DFT results

When Sc2SeP [R-3m] is calculated with SOGGA, the density of electronic states g(E) within roughly 0.2 eV on either side of the Fermi level is 0.372 states/eV per atom and the mean Fermi velocity ⟨vF⟩ is 5.860 10⁵ m/s. When Mg2NiO3 [Immm] (uniaxial [100] strain of -1.5%, laterally clamped) is calculated with HSE06 hybrid DFT, the computed energy gap is 5.3 eV. We ran r2SCAN meta-GGA on MgHfN2 [Pnma] (remark: without LO-TO splitting) and found that its top zone-centre optical mode is 761 cm^-1. We ran WC on Pb2HgSSe2 [Imm2] and found that its density of electronic states g(E) within roughly 0.2 eV on either side of the Fermi level is 0.131 states/eV per atom. We ran vdW-DF3-opt2 on TiSnS2Se2 [P1] and found that its density of electronic states g(E) within roughly 0.4 eV on either side of the Fermi level is 0.299 states/eV per atom. When CsLaSe2 [P-3m1] is calculated with HSE06 hybrid DFT, the computed energy gap is 3.1 eV. We ran PET-OMAD-S (machine-learned potential) on Al4P2AsSb [R3m] and found that its Hill shear modulus is 33.30 GPa, its Young's modulus (Voigt–Reuss–Hill average) is 85.97 GPa, its c11 is 114.4 GPa, its c12 is 47.90 GPa, its c13 is 39.03 GPa and its c33 is 135.8 GPa. We ran MACE-MPA-0 (machine-learned potential) on HgZn4Te5 [P3m1] and found that its B0 is 44 GPa. We ran HSE06 hybrid DFT on AgPd [I4_1/amd] and found that its density of electronic states g(E) within roughly 0.2 eV on either side of the Fermi level is 0.195 states/eV per atom. We ran r2SCAN meta-GGA on stannite Cu2CdSnSe4 [I-42m] and found that its computed energy gap is 0.0 eV. In experiments on it, the band gap is 0.9 eV. When Nb3Pd [Pm-3n] is calculated with TPSS, the mean atomic volume is 17 Å³/atom. We ran PET-OMAD-S (machine-learned potential) on ordered Sc0.5Al0.5N [Pmmn] and found that its formation energy is -1.7 eV atom⁻¹. When delafossite AgAlO2 [R-3m] (uniaxial [1-100] strain of -2.25%, laterally clamped) is calculated with r2SCAN meta-GGA, the average nearest-neighbour interatomic distance is 1.942 Å, the shortest O–neighbor distance in the first coordination shell is 1.888 Å and the longest O bond length in the first coordination shell is 2.104 Å. When HgAl2 [Fm-3m] is calculated with HSE12+SOC, the density of electronic states g(E) within roughly 0.2 eV on either side of the Fermi level is 0.193 states/eV per atom and the mean Fermi velocity ⟨vF⟩ is 11.04 10⁵ m/s. When TaTi2Mo5 [I4/mmm] is calculated with GGA-PBEsol, the c33 is 333.6 GPa, the c44 is 53.43 GPa, the Hill-averaged Poisson ratio is 0.353, the speed of sound (longitudinal, polycrystalline) is 5.591 km s⁻¹, the transverse elastic wave velocity in the polycrystal is 2.662 km s⁻¹ and the Debye temperature from elastic constants is 357.3 K. When BaZrSb2O8 [P-3m1] (at the lattice parameters of BaZrP2O8) is calculated with SevenNet-l3i5 (machine-learned potential) (remark: without LO-TO splitting), the top zone-centre optical mode is 1063 cm^-1. When Zn2SiGeN4 [Pc] is calculated with PET-MAD-S 1.6 (machine-learned potential), the Hill shear modulus is 112.2 GPa, the Young's modulus (Voigt–Reuss–Hill average) is 281.4 GPa, the highest zone-center phonon frequency of the computed cell is 860.2 cm^-1, the enthalpy of mixing ΔH_mix from the Pna21 end members ZnSiN2 and ZnGeN2 is 4.299 meV per atom, the Hill-averaged Poisson ratio is 0.254 and the speed of sound (longitudinal, polycrystalline) is 7.844 km s⁻¹. We ran r2SCAN meta-GGA on HfZrIr2As2 [P-4m2] and found that its mean atomic volume is 19 Å³/atom. When Sc4Sb3Se [Cmmm] is calculated with HSE06 hybrid DFT, the Debye temperature from elastic constants is 335.1 K. We ran HSE06+D3(BJ) on MoSSe [P3m1] and found that its computed energy gap is 1.0 eV. Experiment gives MoSSe (P3m1) an optical gap of 1.68 eV (film, 1 layer, photoluminescence). When NaIn3Sb2Te2 [P-4m2] is calculated with SevenNet-0 (machine-learned potential), the B0 is 27 GPa. When ordered Si0.5Ge0.5 [P3m1] (+4.5% biaxial strain in (0001), no Poisson relaxation) is calculated with GGA-PBEsol, the lowest Γ-point phonon frequency excluding acoustic modes (imaginary reported as negative) is 56.51 cm^-1. When BaMgAg [P4/nmm] is calculated with GGA-PBEsol, the mean atomic volume is 30 Å³/atom. When Pd [Cmcm] is calculated with PET-MAD-S 1.6 (machine-learned potential), the mean atomic volume is 15 Å³/atom. When Pd (Fm-3m) is measured, the volume is 14.71 Å³/atom (diffraction). When Ga2O3 [Pbcn] (+2% biaxial strain in (100), no Poisson relaxation) is calculated with GGA-PBEsol (remark: without LO-TO splitting), the top zone-centre optical mode is 665 cm^-1. When unstrained Ga2O3 (beta (monoclinic), C2/m) is measured, the highest zone-centre phonon is 766.2 cm⁻¹ (single crystal, Raman spectroscopy). We ran r2SCAN meta-GGA on Ca3S2Te [P-3m1] and found that its formation energy is -2.2 eV atom⁻¹. When La2SbSe [C2/m] is calculated with r2SCAN meta-GGA, the a-axis length is 6.356 Å, the unit cell dimension b is 6.355 Å, the c-axis length is 6.345 Å, the mass per unit volume is 6.201 g/cm³, the average nearest-neighbour interatomic distance is 3.173 Å and the average distance from Se to its 6 nearest neighbors is 3.176 Å. We ran HSE06 hybrid DFT on La2CuAl3 [Cm] and found that its Debye temperature from elastic constants is 341.6 K. We ran DFT-LDA on Cu4ZnSn [F-43m] and found that its density of electronic states g(E) within roughly 0.2 eV on either side of the Fermi level is 0.221 states/eV per atom. We ran TM on CrTi2SiC4 [P3m1] and found that its computed energy gap is 0.0 eV. We ran PET-MAD-S 1.6 (machine-learned potential) on SrCaNI [P-3m1] and found that its formation energy is -1.4 eV atom⁻¹. When Hf3Mg2 [R-3m] is calculated with TM, the mean atomic volume is 21 Å³/atom.